According to r2SCAN+D3(BJ), $\mathrm{Br_{I}}$ in iodine chloride in No. 63 (substitution level 1/16) has a lattice constant a of 6.825 Å, a lattice constant b of 4.889 Å, a lattice constant c of 8.242 Å, a mean distance from the doped site to its 2 nearest neighbours of 2.416 Å and a change in volume per atom of -0.883 %. At the r2SCAN+rVV10 level, the (111) surface of Rb2MnI6 in Fm-3m (12.8 Å film) shows a largest spin moment on one atom of 3.623 μB. According to r²SCAN, a (110) thin film of TaCuZn$_2$ intermetallic (roughly 8 Å in thickness, outermost Cu sites occupied by Au) has a work function of 4.50 eV. At the HSE level, ordered Ga$_{0.75}$Al$_{0.25}$P$_{0.5}$Sb$_{0.25}$As$_{0.25}$ in No. 1 shows a volume of 22.9 Å³ per atom. According to GGA-PBEsol, a (11$\bar{2}$0) thin film of KZrTe$_2$ (potassium zirconium telluride) (around 8 Å in thickness, indices relative to the ordered structure's axes) has a calculated band gap of 0.00 eV. According to SevenNet-0 (machine-learned potential), $\mathrm{Vac_{Nb}}$ (q = 0) in ordered Ta$_{0.5}$Nb$_{0.5}$Ru$_3$ in No. 139 (relative to the pure elements, supercell of 32 atoms) has a formation energy of 3.35 eV. At the MACE-MPA-0 (machine-learned potential) level, the (010) surface of La3ScO6 in Amm2 (18.7 Å film) shows a surface energy of 1.48 J/m². At the r²SCAN level, $\mathrm{Fe_{Co}}$ (next to 9 Co and 3 Ir) in IrCo$_5$ intermetallic in No. 189 (substitution level 1/30) shows a density of states within about 0.4 eV of the Fermi level of 0.825 states/eV per atom, a spin polarisation near the Fermi level of -63.43 %, a net spin moment of the cell of 59.87 μB and a largest spin moment on one atom of 2.990 μB. According to HISS, the (001) face of In$_2$GaSb$_3$ (indium gallium antimonide) in No. 12 (16.8 Å thin film) has a work function of 4.57 eV. According to DD-r2SCANH, ordered Mg$_{0.2}$Zn$_{0.8}$S$_{0.8}$Se$_{0.2}$ in No. 44 has a calculated widest gap near the Fermi level of 3.783 eV and a calculated gap between filled and empty levels of 3.783 eV. At the r²SCAN level, $\mathrm{Vac_{Cl}}$ (q = 0) (8-fold site) in Cl3 N1 Y2 in No. 60 (24 atoms per supercell) (remark: doubtful) shows a net spin moment of the cell of 0.111 μB and a largest spin moment on one atom of 0.006 μB. At the GGA-PBEsol level, Hf2Zr10AlGaSb4 in Imm2 shows a formation energy of -0.65 eV per atom. At the r²SCAN level, a neutral Br-on-Ir antisite in K2IrBr6 in C2/m (36-atom cell) (remark: doubtful) shows a net spin moment of the cell of 1.994 μB. As measured, BaZnOS (Cmcm) has a volume of 19.47 Å³/atom (240 K, diffraction). At the r²SCAN level, barium zinc oxysulfide in No. 156 shows a volume of 21.4 Å³ per atom. According to HSEsol, I substituting for Te (site 2 of 2) in BiTe2Br4 in P-1 (1 in 8) (remark: doubtful) has a calculated widest gap near the Fermi level of 0.720 eV. According to r2SCAN+rVV10, $\mathrm{Mo_{Cr}}$ in CrAuSe$_4$ (chromium gold selenide) in No. 10 (substitution level 1/4) has a net spin moment of the cell of 0.000 μB and a largest spin moment on one atom of 3.044 μB. According to r²SCAN, Ti$_2$VIr$_3$ intermetallic in No. 123 has a formation energy of -0.80 eV per atom. At the GGA-PBEsol level, $\mathrm{I_{S}}$ (next to 3 Ge) in Ge6 S3 Sn1 Te4 in No. 8 (substitution level 1/6) shows a lattice constant a of 7.255 Å, a lattice constant b of 27.51 Å, a lattice constant c of 4.206 Å, a mean distance from the doped site to its 3 nearest neighbours of 3.034 Å and a change in volume per atom of 2.165 %. At the GGA-PBEsol level, $\mathrm{O_{N}}$ (site 3 of 3) in Hf$_5$NbN$_6$ (hafnium niobium nitride) in No. 187 (substitution level 1/24) shows a density of states within about 0.4 eV of the Fermi level of 0.280 states/eV per atom. According to HSEsol, the (010) face of KAuSe (potassium gold selenide) in No. 63 (12.2 Å thin film) has a calculated smallest direct gap of 2.780 eV. According to r²SCAN, BaCaZn intermetallic in No. 12 has a shortest distance between two atoms of 2.556 Å. According to HSE, MgSn$_4$Se$_5$ (magnesium tin selenide) in No. 12 has a density of 5.671 g/cm³, a mean distance to the nearest neighbour of 2.846 Å, a lattice constant a of 13.95 Å, a lattice constant b of 4.184 Å, a lattice constant c of 10.31 Å and a β of the conventional cell of 119.6 °. At the HSE level, La2Au4CuGa3 in P-4m2 shows a formation energy of -0.67 eV per atom. According to GGA-PBEsol, $\mathrm{F_{i}}$ (q = 0) in artroeite (H$_2$PbAlO$_2$F$_3$) (relative to the pure elements, supercell of 36 atoms) has a formation energy of 0.03 eV.